Computed values

[r2SCAN meta-GGA] Ca1 In2 Pd1 in Cmcm: mass density = 6.87 g/cm³, cohesive energy = 3.46 eV atom⁻¹, electronic density of states at the Fermi level N(EF) = 0.39 per eV per atom
[HSE06 hybrid DFT] As3 Bi1 Te6 in R3̄m: calculated bandgap = 0.4 eV
[r2SCAN+rVV10] Br3 Cs1 Sc1 in P6₃/mmc: formation enthalpy = -1.9 eV atom⁻¹
[GGA-PBEsol] Pt4 Sc3 Si4 in Immm: formation enthalpy = -1.1 eV atom⁻¹
[GGA-PBE] NaMnCrF6 in R3: magnetic moment per atom = 0.9 Bohr magnetons per atom; vs experimental value: NaMnCrF6 (phase not stated): saturation moment per atom = 0.67 μB (4.2 K)
[r2SCAN meta-GGA] rock-salt BaTe in Fm-3m: average volume per atom = 44 A^3/atom; vs experimental value: volume = 42.62 Å³/atom (diffraction)
[GGA-PBE] B3 Cu2 P1 S4 in P1: average volume per atom = 14 A^3/atom
[GGA-PBE] cristobalite-type phosphoryl nitride in I2₁2₁2₁: mass density = 2.60 g/cm³, formation energy with respect to competing phases = -46 meV per atom, cohesive energy = 5.06 eV atom⁻¹
[GGA-PBE] B1 F6 Rb3 in Fm3̄m: mass density = 3.88 g/cm³, formation energy with respect to competing phases = 335 meV per atom, cohesive energy = 4.09 eV atom⁻¹
[BEEF-vdW] Be1 Li4 N2 in R3̄m, compare: mixture: energy of formation ΔEf at the BEEF-vdW level = -0.601 eV atom⁻¹, standard deviation σ_BEEF of the formation energy E_f = 0.237 eV atom⁻¹, spread of ΔE = E − E(competing-phase mixture) = 13 meV per atom, ensemble probability of stability against decomposition into its competing phases = 88 %
[GGA-PBE] LaTe (lanthanum monotelluride) in Pm3̄m: mass density = 7.22 g/cm³, formation energy with respect to competing phases = 126 meV per atom, cohesive energy = 4.79 eV atom⁻¹, electronic density of states at the Fermi level N(EF) = 0.72 per eV per atom; vs experimental value: LaTe (cubic, Fm-3m): density = 6.68 g/cm³ (theoretical density)
[HSE06 hybrid DFT] In1 Li1 O4 Sn1 in Imma: calculated smallest valence-to-conduction band separation at the same k-point = 3.88 eV
[r2SCAN meta-GGA] Ca2 Mn3 O12 Sb2 in P312: average volume per atom = 12 A^3/atom
[r2SCAN+D4] As3 Br1 S6 in P1: mass density = 2.93 g/cm³, formation energy with respect to competing phases = 111 meV per atom
[r2SCAN meta-GGA] K2 Np1 O4 in I4/mmm: shear modulus of elasticity = 31 GPa, modulus of elasticity in tension = 80 GPa
[r2SCAN+rVV10] Cr1 F1 O1 in I4/m: average volume per atom = 13 A^3/atom
[r2SCAN+U] Cr1 O5 V1 in P4/nmm: mass density = 3.30 g/cm³, formation energy with respect to competing phases = 79 meV per atom
[GGA-PBE] Co5 Pt13 Sn2 in P4/mmm: magnetic polarization J = 0.22 T, magnitude of the spin polarization at the Fermi level = 14 %, energy of the lowest non-ferromagnetic order relative to the ferromagnetic state = 0.0 meV per magnetic atom
[r2SCAN+D3] Ba1 Ce3 Cl4 O4 in P4mm: average volume per atom = 19 A^3/atom
[r2SCAN+U] Cl6 Tc1 V1 in R3̄: magnetic moment per atom = 0.0 Bohr magnetons per atom
[r2SCAN+rVV10] Au₂O₃ (gold sesquioxide) in Fdd2: average volume per atom = 13 A^3/atom; vs experimental value: volume = 12.95 Å³/atom (diffraction)
[r2SCAN meta-GGA] K1 Nd1 P4 Ru4 in C2/m: mass density = 6.59 g/cm³, formation energy with respect to competing phases = 26 meV per atom, electronic density of states at the Fermi level N(EF) = 0.38 per eV per atom
[r2SCAN meta-GGA] ZrV2H6 in I41md: magnetic moment per atom = 0.0 Bohr magnetons per atom
[HSE06 hybrid DFT] rock-salt yttrium monoarsenide in Fm3̄m: magnetic moment per atom = 0.0 Bohr magnetons per atom